First-principles data

PBEsol predicts that a neutral Mg vacancy (next to 8 Mg) in Mg5Sc3 (space group I4/mmm) (32-atom cell) has a density of states within about 0.4 eV of the Fermi level of 0.961 states/eV per atom.
HSE06 predicts that a neutral tin-on-rhodium antisite defect in RhPtPdSn (space group Pmmm) (32-atom simulation cell) has a density of states within about 0.4 eV of the Fermi level of 0.428 states/eV per atom.
HSE06+D3(BJ) predicts that a two-dimensional structure of Hf3S2SeTe3 (space group Cm) (1-layer slab) (remark: doubtful) has an ionization potential of 5.01 eV.
OFR2 predicts that Ag2HgSnTe4 (space group Fmm2) has a theoretical band gap of 0.00 eV.
OFR2 predicts that a neutral aluminum-on-copper antisite defect (next to 4 Al, 6 Cu and 2 Ni) in NiCu5Al2 (space group P4/mmm) (32-atom simulation cell) has a density of states within about 0.4 eV of the Fermi level of 0.340 states/eV per atom.
HSE06 gives the (10-11) surface of Ir2Pd3 (space group R-3m) (7.1 Å film) a density of states within about 0.2 eV of the Fermi level of 0.807 states/eV per atom.
HSEsol gives a (100)-oriented surface of SrGeV2O8 (space group C2/m) (film thickness 4.2 Å) a theoretical band gap of 2.30 eV.
BEEF-vdW predicts that Ti4Ir2Co (space group R-3m) has a density of states within about 0.2 eV of the Fermi level of 0.869 states/eV per atom, a spin polarisation near the Fermi level of 30.27 % and a largest spin moment on one atom of 0.844 μB.
rev-vdW-DF2 gives Pd substituting for Au in Y2AuZn (space group P4/mmm) (1 in 8) a density of states within about 0.4 eV of the Fermi level of 0.727 states/eV per atom.
r2SCAN predicts that a neutral vacant selenium site (site 1 of 9) in Hf3Ti2Se9Te (space group P3m1) (45-atom simulation cell) has a density of states within about 0.4 eV of the Fermi level of 0.353 states/eV per atom.
r2SCAN predicts that a (010)-oriented surface of Ru3CuAl6 (space group Amm2) (film thickness 4.3 Å) has a mean distance to the nearest neighbour of 2.506 Å, a distance between the film's outermost nuclei of 2.503 Å and a shortest distance between two atoms of 2.465 Å.
M05 gives MgZnGa4O8 (space group C2/m) a theoretical widest gap near the Fermi level of 4.604 eV and a theoretical gap between filled and empty levels of 4.604 eV. In experiments on Zn0.5Mg0.5Ga2O4 (alloy, spinel, Fd-3m), the optical gap is 4.75 eV (single crystal, optical absorption).
HSE06 gives Sc3Zn2Ga (space group P-3m1) a theoretical band gap of 0.00 eV.
HSE06 gives a (100)-oriented surface of V8Mo (space group I4/mmm) (film thickness 13.4 Å) a theoretical band gap of 0.00 eV.
HSE06 predicts that gallium incorporated on the mercury sublattice (site 2 of 2) in Hg2GeSe4 (space group I-4) (1 in every 10 substituted) (remark: doubtful: the k-mesh, or the interpolation on it, may be too coarse) has a theoretical widest gap near the Fermi level of 1.241 eV. Measurements on undoped Hg2GeSe4 (I-4) find an optical gap of 1.17 eV (at an unstated temperature, by diffuse reflectance).
PBEsol gives FeNiZn2 (space group P4/mmm) a bulk modulus of 163 GPa.
TM predicts that a (100)-oriented surface of BaAgGaGe2 (space group I-4m2) (film thickness 9.2 Å) has a work function of 3.38 eV.
PBEsol predicts that zircon-type ScVO4 (space group I41/amd) has an elastic constant C44 of 25.52 GPa, a Poisson's ratio (Hill average) of 0.369, a longitudinal speed of sound in a polycrystal of 7.619 km/s, a transverse speed of sound in a polycrystal of 3.472 km/s and an elastic Debye temperature of 514.7 K.
HSE06 predicts that a (100)-oriented surface of YCoGe2 (space group Cmcm) (film thickness 6.1 Å) (remark: doubtful: it includes the strain energy of another functional's geometry) has a surface energy of 1.54 J/m².
r2SCAN predicts that MoRh6Ga (space group P4/mmm) has a density of states within about 0.4 eV of the Fermi level of 0.677 states/eV per atom, a shear modulus (Hill average) of 135.5 GPa, a Young's modulus (Hill average) of 347.2 GPa, an elastic constant C11 of 473.6 GPa, an elastic constant C12 of 114.2 GPa and an elastic constant C13 of 199.2 GPa.
r2SCAN predicts that a neutral Ta-on-Ga antisite in TaNiGa (space group F-43m) (24-atom cell, from the pure elements) has a formation energy of 3.85 eV.
PBEsol predicts that the (010) surface of TaVWSi6 (space group Fmm2) (15.8 Å film) has a surface energy of 2.37 J/m².
HSE06+SOC gives a neutral scandium-on-sodium antisite defect (site 2 of 2) in Na2LiScCl6 (space group R3) (40-atom simulation cell) a theoretical widest gap near the Fermi level of 3.714 eV, a theoretical gap between filled and empty levels of 0.152 eV, a net spin moment of the cell of 1.999 μB, a largest spin moment on one atom of 0.544 μB and a largest orbital moment on one atom, in size of 0.219 μB.
TASK predicts that the (100) surface of GaAl4PSb4 (space group Imm2) (8.5 Å film) has an ionization potential of 5.26 eV.